Calculated properties

At the RS-DDH level, a Cr dopant on a Cu site in chalcopyrite CuBSe2 (I-42d, No. 122) (1 out of 8) shows a calculated widest band gap in the vicinity of the Fermi level of 1.430 eV, a calculated electronic gap between occupied and empty levels of 1.430 eV, a M_tot per cell of 5 μB and a largest on-site spin moment of 4.017 μB.
According to HSE12, Cu3PSe4 (Pmn21, No. 31) has a calculated widest band gap in the vicinity of the Fermi level of 1.725 eV and a calculated electronic gap between occupied and empty levels of 1.725 eV. Experiment gives it a band gap of 1.35 eV (optical band gap).
According to LAK, Cd substituting for Te (4-fold site) in Ga2Te5 (I4/m) (1 in 20) has a calculated widest band gap in the vicinity of the Fermi level of 1.353 eV and a calculated electronic gap between occupied and empty levels of 1.353 eV. In experiments on Ga2Te5 (I4/m), the smallest direct gap is 1.36 eV (film, optical absorption corrected for scattering).
According to HSE06 hybrid DFT, a neutral vacancy on the Al sublattice (site 2 of 2) in Al3Ga4P7 (Imm2, No. 44) (28 atoms/cell) (remark: doubtful: the moment doesn't fit the electron count, so bands are partly filled on this k-mesh) has a calculated widest band gap in the vicinity of the Fermi level of 1.236 eV, a calculated electronic gap between occupied and empty levels of 0.000 eV, a M_tot per cell of 2 μB and a largest on-site spin moment of 0.428 μB.
At the DFT-LDA level, a Pb dopant on a Sb site (site 1 of 2) in Ni4TiZr2Sb4 (I-42m, No. 121) (1 out of 12) shows a calculated widest band gap in the vicinity of the Fermi level of 0.300 eV and a calculated electronic gap between occupied and empty levels of 0.000 eV.
According to HLE16, Zn5Mg3S7Se (P3m1, No. 156) has a calculated widest band gap in the vicinity of the Fermi level of 3.217 eV and a calculated electronic gap between occupied and empty levels of 3.217 eV.
According to r2SCAN+D3(BJ), an As dopant on a Se site in IrPS3Se (P-1, No. 2) (1 out of 6) has a calculated widest band gap in the vicinity of the Fermi level of 1.285 eV and a calculated electronic gap between occupied and empty levels of 0.000 eV.
At the HSE06 hybrid DFT level, a neutral vacancy on the S sublattice in CaSO4 (I41/a, No. 88) (24 atoms/cell) shows a calculated widest band gap in the vicinity of the Fermi level of 2.474 eV, a calculated electronic gap between occupied and empty levels of 2.458 eV, a M_tot per cell of 2 μB and a largest on-site spin moment of 0.428 μB.
At the B1WC level, a Cd dopant on a Mg site in LiNbO3-type TiMgO3 (1 out of 8) shows a calculated widest band gap in the vicinity of the Fermi level of 4.738 eV and a calculated electronic gap between occupied and empty levels of 4.738 eV. Experimentally, undoped TiMgO3 (R-3) has a band gap of 3.7 eV (298 K).
According to DFT-LDA, trigonal Se (P3121) has a calculated widest band gap in the vicinity of the Fermi level of 0.782 eV and a calculated electronic gap between occupied and empty levels of 0.782 eV. When it is measured, the band gap is 1.79 eV.
According to DD-RSH-CAM, FrAt (Pm-3m, No. 221) has a calculated widest band gap in the vicinity of the Fermi level of 4.385 eV and a calculated electronic gap between occupied and empty levels of 4.385 eV.
At the HSE06 hybrid DFT level, a H dopant on an O site (site 2 of 5) in SnTiBa2O6 (Pmm2, No. 25) (x_H = 4.17%) (remark: doubtful: the run may have ended in a false, metastable or unconverged electronic or spin state) shows a calculated widest band gap in the vicinity of the Fermi level of 3.365 eV, a calculated electronic gap between occupied and empty levels of 0.000 eV, a M_tot per cell of 0.000 μB and a largest on-site spin moment of 0.000 μB.